DFT results

PBE run on lithium zirconium phosphide (Li₅ZrP₃) (C2/c, no. 15) (remark: doubtful) finished: electron effective mass = 0.52 m₀
PET-OMat-S+D3(BJ) (machine-learned potential) run on Na₂HCl (R3̄m, no. 166), (101̄0)-plane biaxial strain: +0.5% (remark: without LO-TO splitting) finished: top zone-centre optical mode = 690 cm^-1
PBE run on potassium iodide (KI) (P6₃/mmc, no. 194), at a pressure of 1 GPa finished: V/N = 42.7 Å³ per atom [experiment: KI (Fm-3m) at ambient pressure: volume 43.78 Å³/atom (diffraction)]
PBE run on molybdenum titanium sulfide (MoTiS₄), nanosheet finished: DOS within ~0.2 eV of EF = 0.544 states/eV per atom